First-principles data

We ran GGA-PBEsol on tetragonal ordered Zr0.5Ti0.5O2 in I41md, tetragonal (at a pressure of 6 GPa) and found that its calculated smallest direct gap is 2.562 eV. In experiments on Zr0.5Ti0.5O2 (alloy, Pbcn) at ambient pressure, the band gap is 3.65 eV (diffuse reflectance at room temperature).
We ran WC on monoclinic InAlZnS2Te2 in C2, monoclinic and found that its hole effective mass m_h* harmonically averaged over directions is 0.290 m_0.
We ran GGA-PBEsol on monoclinic Hg2MgS3 in Cc, monoclinic and found that its polycrystalline shear wave velocity is 1.664 km s⁻¹ and its elastic Debye temperature θ_D is 192.5 K.
We ran r2SCAN meta-GGA on monoclinic Zn2Hg4CdBeTe8 in Cm, monoclinic (at a pressure of 1 GPa) and found that its largest Te–ligand distance in the first coordination shell is 2.854 Å and its relative change in volume ΔV/V_0 is -2.199 %.
We ran GGA-PBEsol on orthorhombic AlNiRhMn in Pmmm, orthorhombic and found that its orbital magnetic moment of the most magnetic element is 0.016 Bohr magnetons, its shear modulus (VRH average) is 74.24 GPa, its VRH-averaged elastic modulus E is 197.2 GPa, its Poisson's ratio from the Hill-averaged bulk and shear moduli is 0.328, its aggregate compressional wave velocity V_P is 6.015 km s⁻¹ and its polycrystalline shear wave velocity is 3.043 km s⁻¹.
We ran GGA-PBEsol on orthorhombic Nb2TaC in Cmmm, orthorhombic and found that its mean atomic volume is 14.9 Å^3/atom.
When hexagonal Zr6TiSc in P-6m2, hexagonal is calculated with RPA@r2SCAN, the formation energy per atom is 0.00 eV/atom.
When hexagonal Al4CoU in P-62m, hexagonal (+1% [0001] uniaxial strain) is calculated with GGA-PBEsol, the mean atomic volume is 16.0 Å^3/atom. In experiments on unstrained Al4CoU (P-62m), the volume is 16.61 Å³/atom (293 K, diffraction).
When orthorhombic TiSc2N3 in Cmcm, orthorhombic is calculated with GGA-PBEsol, the mean atomic volume is 10.4 Å^3/atom.
We ran r2SCAN meta-GGA on orthorhombic CrV2Si6 in C222, orthorhombic ((100) biaxial strain, ε = +3%) and found that its lattice parameter along the a axis is 4.428 Å, its lattice constant b is 8.025 Å, its unit cell dimension c is 6.490 Å, its density ρ is 4.643 g/cc, its average nearest-neighbor distance is 2.509 Å and its minimum first-shell distance around Si is 2.499 Å.
When monoclinic ordered Sn0.5Si3.5C in Cm, monoclinic (ε_biax = +1.6% in the (001) plane, all other strains zero) is calculated with GGA-PBEsol, the DOS near E_F (about ±0.2 eV) is 0.057 states/eV per atom, the energy relative to the unstrained structure is 6.787 meV per atom and the avg. in-plane stress (+ = tension) is 3.954 GPa.
When monoclinic Pb4ZnSe2Te3 in C2/m, monoclinic (in the unit cell of ZnHg4Se2Te3) is calculated with GGA-PBEsol, the calculated energy gap is 0.00 eV.